* hafnium zirconium oxide HfZr3O8 (#71), neutral O-site vacancy (VO) (site 3 of 3), 24-site supercell: HSE06@PBE computed widest DOS gap near the Fermi level E_F 3.381 eV, computed HOMO-LUMO energy gap ΔE_HL 1.652 eV
* La₂Ir₂I (P6₃/mmc, No. 194), neutral Ir-on-I antisite, 30-atom supercell, referenced to the pure elements: PET-OMat-S (machine-learned potential) defect formation energy 3.26 eV
* WMoO6 (Pm): PBE0@PBE computed band gap 3.64 eV
* CuPt-ordered Ga2PAs (R3m), (11-20) surface, 8.0 Å film: HSE06@PBE computed band gap 1.49 eV [experimental value: bulk GaP0.5As0.5 (alloy, F-43m): band gap 2.05 eV]
* C54 TiSi2 (Fddd), (001) surface, 6.4 Å film: DFT-LDA E_vac − E_F 4.03 eV [experimental value: TiSi2 (Fddd): work function 3.95 eV]
* lithium indium tungsten oxide LiInW2O6 (#225): DFT (r2SCAN) N(E) within ~0.4 eV of E_F 0.236 states/eV per atom, ω_max(Γ) of the simulation cell 819.4 cm-1
* tantalum vanadium nitride TaVN2 (#44): SevenNet-l3i5 (machine-learned potential) volume 9.9 Å³ per atom
* GeSiO4 (#65), (010) surface plane, 12.2-Å-thick slab: DFT (PBEsol) E_vac − E_CBM 5.44 eV
* W2MoS3Se3 (#8), two-dimensional (2D) nanosheet, N = 2 layers: PBE+D3(BJ) mean nearest-neighbour distance 2.448 angstrom, geometric thickness (center to center of the outermost atoms) 9.708 angstrom, average spacing between adjacent layers 6.282 angstrom
* δ-molybdenum mononitride (#186), neutral Mo-site vacancy (VMo) (site 1 of 2), 32-site supercell: DFT (PBE) average outward displacement of the defect's nearest neighbors 0.001 angstrom, largest displacement magnitude among host-lattice atoms 0.133 angstrom
* Ni-Mn-Ga compound Ni2MnGa, (100) slab, thickness ≈ 8 Å, indexed as {110} in the underlying tetragonal cell, Re substituted for the outermost Mn: DFT (PBEsol) N(E) within ~0.2 eV of E_F 1.022 states/eV per atom, spin polarisation in the vicinity of the Fermi level 14.45 %, highest spin moment of any atom 3.059 Bohr magnetons
* nickel hexathiohypodiphosphate (NiPS3) (#12), neutral P on the Ni site (PNi), 30-atom supercell, referenced to the pure elements: PET-OMat-S+D3(BJ) (machine-learned potential) defect formation energy 1.22 eV
* rutile molybdenum(IV) oxide, (001) surface plane, 4.8-Å-thick slab: DFT (PBEsol) E_vac − E_F 3.27 eV [experimental value: MoO2 (P21/c): work function 5.9 eV (photoemission spectroscopy)]
* NiAs-type chromium monoantimonide, (11-20) surface plane, 4.0-Å-thick slab: DFT-LDA N(E) within ~0.4 eV of E_F 0.533 states/eV per atom, spin polarisation in the vicinity of the Fermi level 61.63 %, highest spin moment of any atom 3.605 Bohr magnetons
* Cd2Zn8Te3S3Se4 (#6): Stillinger-Weber (force field) volume 24.5 Å³ per atom
* TiMo6 (P-1), neutral C interstitial, 28-atom cell, Ti-rich: DFT (PBEsol) defect formation energy 0.78 eV
* cesium sodium gallium chloride Cs2NaGaCl6 (#166): r2SCAN+D3(BJ) (remark: doubtful: it includes the strain energy of another functional's geometry) heat of formation -1.97 eV/atom
* MgSn3O4 (I4mm), sheet, 2 layers: PBEsol+D3 computed E_g^dir 2.009 eV
* ruthenium diboride (RuB2) (#59): PET-MAD-S 1.6 (machine-learned potential) volume 9.0 Å³ per atom [experimental value: volume 8.97 Å³/atom (diffraction)]
* AlH3 (R-3c), (11-20) surface, 6.7 Å film: r2SCAN+D3(BJ) E_vac − E_CBM 4.04 eV
* gamma-TiCu (#129), (100) surface plane, 9.4-Å-thick slab: PW91 E_vac − E_F 3.06 eV
* MoGeSi (#107), Bi-on-Si substitution (BiSi), sublattice concentration 1/9: rev-vdW-DF2 N(E) within ~0.4 eV of E_F 0.217 states/eV per atom
* RuWO5 (Amm2), F substituting for O (next to 2 Ru and 1 W), 20% F: DFT (r2SCAN) N(E) within ~0.4 eV of E_F 0.324 states/eV per atom
* WMo3SeS5Te2 (#6): optB88-vdW heat of formation -0.77 eV/atom